Calculated properties

At the DFT (r2SCAN) level, Ta3Ir2PdGaAl2 (Amm2) shows a volume of 15.6 Å³/atom. According to DFT (r2SCAN), FeSnPb (Ima2) (spins alternating (001) planes) has a volume of 21.0 Å³/atom. According to PET-OMat-S (machine-learned potential), RuV₇ (I4/mmm) (under uniaxial strain of -4.5% in the [001] direction) has a volume of 13.2 Å³/atom. At the DFT-LDA level, ScTeCl (Pmmn) shows a volume of 26.5 Å³/atom. According to rev-vdW-DF2, Sn₂Ag₂Ca₃Sb₄ (P3̄m1) has a volume of 29.1 Å³/atom. At the hybrid DFT (HSE06) level, Yb4As2O (I4/mmm) shows a volume of 21.7 Å³/atom. At the hybrid DFT (HSE06) level, Fe₃UB₂ (P6/mmm) (+3% equibiaxial strain in (0001)) shows a volume of 10.7 Å³/atom. When unstrained Fe3UB2 (P6/mmm) is measured, the volume is 11.04 Å³/atom (diffraction). According to optB88-vdW, GaBaGeF (P4/nmm) has a volume of 22.4 Å³/atom. According to DFT (PBEsol), rock-salt indium arsenide (external pressure of 3 GPa) has a volume of 21.7 Å³/atom. Experiment gives InAs (F-43m) at ambient pressure a volume of 27.79 Å³/atom (diffraction). According to hybrid DFT (HSE06), Ni5CdP (P4/mmm) has a volume of 12.1 Å³/atom. At the DFT (r2SCAN) level, CsCl-type RuTi shows a volume of 14.5 Å³/atom. In the lab, it shows a volume of 14.42 Å³/atom (diffraction). According to PET-OMAD-S+D3(BJ) (machine-learned potential), Ga₃Al₅Rh₈ (P1) (P1 ordering, 50% unlike pairs) has a volume of 13.2 Å³/atom.